Calculated properties

Cs5F4Cl (No. 12) (shear strain of +2.25% between the [100] and [010] directions) was studied in DFT-HSE06, where its calculated band gap equals 6.54 eV.

Experiment gives PbV2O6 (Pnma) a band gap of 2.6 eV. Within HISS, PbV2O6 (No. 21) is found to have a calculated band gap of 4.24 eV.

Sc6CoIr3Sn2 (No. 107) was studied in DFT-HSE06 (remark: doubtful), where its formation energy equals -0.91 eV atom⁻¹.

Within DFT-HSE06, Hf2TiVN2 (No. 6) is found to have a calculated band gap of 0.00 eV.

Within HSEsol, TaV2W3C3 (No. 156) (constrained to the TaNb2W3C3 lattice) is found to have a calculated band gap of 0.00 eV.

LaLiOSe (No. 129) was studied in DFT-PBEsol, where its c13 equals 38.50 GPa, its c33 equals 80.50 GPa, its c44 equals 35.96 GPa, its Poisson's ratio from the Hill-averaged bulk and shear moduli equals 0.240, its vL (polycrystal) equals 4.621 km s⁻¹ and its transverse wave speed cT in a polycrystalline solid equals 2.701 km s⁻¹.

Measurements on ZrO2 (P42/nmc) find a volume of 11.16 Å³/atom (diffraction). ZrO2 (P42/nmc) was studied in DFT-r2SCAN, where its mean atomic volume equals 11.3 Å³ per atom.

GeSiC (No. 156) (at a pressure of 9 GPa) was studied in PET-OMat-S (machine-learned potential) (remark: without LO-TO splitting), where its highest optical phonon frequency at Γ equals 768 cm-1.

HfTi3O8 (No. 10) was studied in DFT-PBEsol (remark: without LO-TO splitting), where its highest optical phonon frequency at Γ equals 801 cm-1.

When unstrained MnNiO3 (R-3) is measured, the ordered moment is 2.2 μB (for Mn, neutron diffraction). Within ωB97X, ilmenite-type MnNiO3 ((0001)-plane biaxial strain: -1%) is found to have a maximum spin magnetic moment on a single atom of 2.835 μB.

ZnInGaZrN4 (Pm) was studied in optB88-vdW, where its calculated lowest direct bandgap equals 0.426 eV.

CrB-type NiB (shear strain of +2.25% between the [100] and [010] directions) was studied in DFT-r2SCAN, where its average DOS within approximately ±0.2 eV of the Fermi level equals 0.269 states/eV per atom, its average Fermi velocity equals 4.817 10⁵ m/s, its total energy per atom referenced to zero strain equals 1.715 meV atom⁻¹ and its tangential stress equals 3.093 GPa.

InGa2AlSb4 (No. 160) was studied in PET-MAD-S 1.6 (machine-learned potential) (remark: without LO-TO splitting), where its highest optical phonon frequency at Γ equals 317 cm-1.

scheelite-type CaWO4 (shear strain of +3.38% between the [110] and [001] directions) was studied in DFT-r2SCAN, where its calculated lowest direct bandgap equals 4.598 eV.

Within r2SCAN+rVV10, GeSbSe3 (No. 160) is found to have a bulk elastic modulus of 36 GPa.

Within WC, ScGaAl2N4 (P3m1) (at 1.5 GPa) is found to have a mean atomic volume of 11.6 Å³ per atom.

Within MS2, Y3RhAl3Ge2 (No. 189) is found to have a formation energy of -0.93 eV atom⁻¹.

Within PET-OMat-S (machine-learned potential), SrP (No. 71) (constrained to the SrAs lattice) is found to have a softest optical mode frequency at q = 0 (negative if unstable) of 99.55 cm-1.

NaLiSrSiO4 (No. 82) was studied in r2SCAN+D4 (remark: without LO-TO splitting), where its highest optical phonon frequency at Γ equals 880 cm-1.

CsNa4CuO2Se (No. 123) was studied in DFT-PBEsol, where its mean atomic volume equals 23.1 Å³ per atom.

Within DFT-r2SCAN, Pb4GeS4Se (R3m) is found to have a calculated lowest direct bandgap of 0.681 eV.

Within DFT-PBEsol, SrCu2Al3 (No. 191) (constrained to the SrAg2Al3 lattice) is found to have an average DOS within approximately ±0.2 eV of the Fermi level of 0.338 states/eV per atom, a free-carrier plasma energy averaged over all directions of 5.207 eV, an in-plane Drude plasma frequency of 5.087 eV, a Drude plasma frequency for light polarized along c of 5.437 eV, a ρ0λ averaged over transport directions of 15.22 10⁻¹⁶ Ω m² and a bulk resistivity × MFP, basal plane of 15.51 10⁻¹⁶ Ω m².

As measured, unstrained CaSiO3 (pseudowollastonite, C2/c) has a refractive index of 1.611 (at 589 nm). Within r2SCAN+D3(BJ)-ATM, two-layer pseudowollastonite (CaSiO3) (uniaxial strain ε = +1.2% along [001]) is found to have a mean high-frequency relative permittivity of 2.717 and an isotropically averaged refractive index n(λ → ∞) of 1.648.

In4AlGaP2As4 (No. 8) was studied in SevenNet-l3i5+D3(BJ) (machine-learned potential), where its arithmetic mean of the Voigt and Reuss shear moduli equals 29.09 GPa, its VRH-averaged elastic modulus E equals 75.17 GPa, its highest phonon frequency at q = 0 for the cell used in the calculation equals 342.4 cm-1, its excess enthalpy over a mechanical mixture of P3m1 In2AlPAs2 and P3m1 In2GaPAs2 equals -0.969 meV atom⁻¹, its Poisson's ratio from the Hill-averaged bulk and shear moduli equals 0.292 and its empirically estimated Vickers hardness equals 4.393 GPa.

Within SG4, HfZr3Al4 (Cm) is found to have an average DOS within approximately ±0.2 eV of the Fermi level of 0.672 states/eV per atom.

Within optB88-vdW, anatase HfO2 (No. 141) (at a pressure of 3 GPa) is found to have a softest optical mode frequency at q = 0 (negative if unstable) of 113.2 cm-1.

NaLiZnSe2 (No. 156) was studied in DFT (LDA), where its harmonic average of the effective mass of holes over crystal directions equals 0.454 m0, its arithmetic mean of the Voigt and Reuss shear moduli equals 21.68 GPa, its VRH-averaged elastic modulus E equals 55.03 GPa, its c11 equals 81.34 GPa and its c12 equals 32.19 GPa.

Hf2Mo (No. 63) was studied in v2-sregTM, where its average DOS within approximately ±0.2 eV of the Fermi level equals 1.102 states/eV per atom.

Within PET-OMat-S (machine-learned potential), V2Os3 (No. 139) is found to have a mean atomic volume of 14.1 Å³ per atom.

As measured, TiAu (Pm-3m) has a volume of 17.23 Å³/atom (diffraction). Within DFT (LDA), alpha-TiAu is found to have a mean atomic volume of 16.1 Å³ per atom.

Within DFT-r2SCAN, ZnCd3As4P4 (No. 1) is found to have a formation energy of -0.15 eV atom⁻¹.

CaMg2Se2S (Imm2) was studied in DFT (LDA) (remark: doubtful: it includes the strain energy of another functional's geometry), where its formation energy equals -1.61 eV atom⁻¹.